We ran r²SCAN on Sn5Ge3 in #215 and found that its electronic DOS in a window of about ±0.4 eV centered on the Fermi energy is 0.068 states/eV per atom.
We ran PBE on Ni3Co3Fe2 in #115 and found that its electronic DOS in a window of about ±0.4 eV centered on the Fermi energy is 0.883 states/eV per atom, its spin polarization near EF is -52.32 % and its largest atomic spin magnetic moment is 2.759 μB.
We ran PBE+D3(BJ) on Pt4Se7Te in #8 and found that its electronic DOS in a window of about ±0.4 eV centered on the Fermi energy is 0.277 states/eV per atom.
When Te substituting for Se in Ti2SeS in Imm2 (12.5% Te) is calculated with SCAN, the electronic DOS in a window of about ±0.4 eV centered on the Fermi energy is 0.304 states/eV per atom.
We ran rev-vdW-DF2 on nitrogen on the sulfur site (site 4 of 4) in WTaS4 in #164 (1-in-24 replacement) and found that its electronic DOS in a window of about ±0.4 eV centered on the Fermi energy is 0.332 states/eV per atom.
We ran r²SCAN on Al2CuNi in #123 and found that its electronic DOS in a window of about ±0.4 eV centered on the Fermi energy is 0.221 states/eV per atom.
When Se substituting for N in TaNbN in P3m1 (1 in 9) is calculated with PBEsol, the electronic DOS in a window of about ±0.4 eV centered on the Fermi energy is 0.478 states/eV per atom.
We ran WC on a neutral V interstitial in VNiSi in F-43m (24-atom cell) (remark: doubtful: the average over energy may be far from the value at the Fermi level itself, and can even change the other way) and found that its electronic DOS in a window of about ±0.4 eV centered on the Fermi energy is 1.046 states/eV per atom.
When Ti6C5N in #12 is calculated with LDA, the electronic DOS in a window of about ±0.4 eV centered on the Fermi energy is 0.197 states/eV per atom.
When Zn5La in #191 is calculated with r²SCAN, the electronic DOS in a window of about ±0.4 eV centered on the Fermi energy is 0.354 states/eV per atom.
We ran SCAN on dititanium carbide in #141 and found that its electronic DOS in a window of about ±0.4 eV centered on the Fermi energy is 0.654 states/eV per atom.
When bromine on the tellurium site (next to 1 Pt and 2 Ti) in PtTiSe2Te2 in #6 (1-in-8 replacement) is calculated with LDA, the electronic DOS in a window of about ±0.4 eV centered on the Fermi energy is 0.296 states/eV per atom.
We ran PBEsol on a neutral boron-site vacancy in AlB2-type chromium diboride (periodic cell with 24 atoms) and found that its electronic DOS in a window of about ±0.4 eV centered on the Fermi energy is 0.606 states/eV per atom, its net spin magnetization integrated over the cell is 0.000 μB and its largest atomic spin magnetic moment is 0.631 μB.
When Ti3C2Ge in #194 is calculated with SCAN, the electronic DOS in a window of about ±0.4 eV centered on the Fermi energy is 0.303 states/eV per atom.
We ran PBEsol on Si substituting for Ga in Ga in Cmce (1 in 32) (remark: doubtful) and found that its electronic DOS in a window of about ±0.4 eV centered on the Fermi energy is 0.239 states/eV per atom.
When chlorine on the phosphorus site in molybdenum monophosphide in #156 (1-in-18 replacement) is calculated with r²SCAN, the electronic DOS in a window of about ±0.4 eV centered on the Fermi energy is 0.400 states/eV per atom.
When Ba3Rb in #194 is calculated with RPBE, the electronic DOS in a window of about ±0.4 eV centered on the Fermi energy is 1.097 states/eV per atom and the highest Γ-point phonon frequency of the simulation cell is 81.40 cm-1.
We ran PBEsol on neutral cobalt on the silver site (next to 7 Ag, 3 Co and 2 Cu) in CuAg2Co in #8 (periodic cell with 24 atoms) and found that its electronic DOS in a window of about ±0.4 eV centered on the Fermi energy is 0.946 states/eV per atom, its spin polarization near EF is -67.02 %, its net spin magnetization integrated over the cell is 11.66 μB and its largest atomic spin magnetic moment is 1.755 μB.
We ran WC on Cu3YBa2O8 in #123 and found that its electronic DOS in a window of about ±0.4 eV centered on the Fermi energy is 0.534 states/eV per atom.
When AuMnSb in #216 is calculated with revPBE (remark: not the ground state), the electronic DOS in a window of about ±0.4 eV centered on the Fermi energy is 0.452 states/eV per atom, the spin polarization near EF is -29.97 % and the largest atomic spin magnetic moment is 4.119 μB. As measured, it has an ordered moment of 4.2 μB (for Mn).
We ran PBE+D3(BJ) on S substituting for Se (6-fold site) in Bi3Se4 in R-3m (25% S) (remark: doubtful) and found that its electronic DOS in a window of about ±0.4 eV centered on the Fermi energy is 0.332 states/eV per atom.
We ran r²SCAN on indium on the aluminum site in AlY2Si2 in #71 (14.3% In-doped) and found that its electronic DOS in a window of about ±0.4 eV centered on the Fermi energy is 0.396 states/eV per atom.
When arsenic on the silicon site (next to 1 C) in CSi3 in #156 (1-in-27 replacement) is calculated with GFN1-xTB (tight binding), the electronic DOS in a window of about ±0.4 eV centered on the Fermi energy is 0.257 states/eV per atom.
We ran PBE on a neutral In-on-Pt antisite (12-fold site) in Pt5InPb in P4/mmm (28-atom cell) and found that its electronic DOS in a window of about ±0.4 eV centered on the Fermi energy is 0.410 states/eV per atom.